{"formula": "trigonal HfTa3C2N2", "sg": "P3m1, no. 156", "case": "uniaxial [0001] strain of -2.4%", "xc": "DFT-PBE", "theoretical VBM–CBM gap [eV]": 0.00}
{"formula": "trigonal In5AlP3As3", "sg": "P3m1, no. 156", "case": "+3.6% [11-20]/[1-100] shear strain", "xc": "HSE06@PBE", "theoretical direct gap E_g,dir [eV]": 0.900}
{"formula": "monoclinic ordered Sn0.5Si0.5O2", "sg": "P2_1/c, no. 14", "case": "+1.2% equibiaxial strain in (001)", "xc": "DFT-r2SCAN", "length of lattice vector a [Å]": 5.332, "unit-cell parameter b [Å]": 4.592, "c [Å]": 5.266, "density ρ [g/cm^3]": 5.863, "average distance from each atom to its closest neighbor [Å]": 1.820, "d_min(O–first shell) [Å]": 1.747}
{"formula": "willemite-II silicon nitride", "sg": "I-43d, no. 220", "case": "[001] axis strained by +2.4%, remaining dimensions unchanged", "xc": "DFT-PBE", "remark": "doubtful", "direction-averaged hole mass m_h (harmonic mean) [m₀]": 1.367, "energy difference ΔE with respect to the unstrained lattice [meV/atom]": 6.243}
{"formula": "rhombohedral YBiGa2O6", "sg": "R3, no. 146", "xc": "SevenNet-0+D3(BJ) (machine-learned potential)", "formation enthalpy [eV per atom]": -2.20}
{"formula": "zinc-blende cadmium telluride", "case": "-1% equibiaxial strain in (001)", "xc": "DFT-PBEsol", "mean atomic volume [Å³ per atom]": 34.0, "experiment": "unstrained CdTe (F-43m): volume 34.01 Å³/atom (diffraction)"}
{"formula": "monoclinic ordered Sn0.2Si0.3Ge0.5", "sg": "C2, no. 5", "xc": "DFT-HSE06", "theoretical VBM–CBM gap [eV]": 1.03}
{"formula": "tetragonal ordered Cd0.5Hg0.5S", "sg": "P-4m2, no. 115", "case": "[110] axis strained by +2%, remaining dimensions unchanged", "xc": "DFT-PBEsol", "lowest zone-center optical phonon frequency (negative if imaginary) [cm^-1]": 36.57}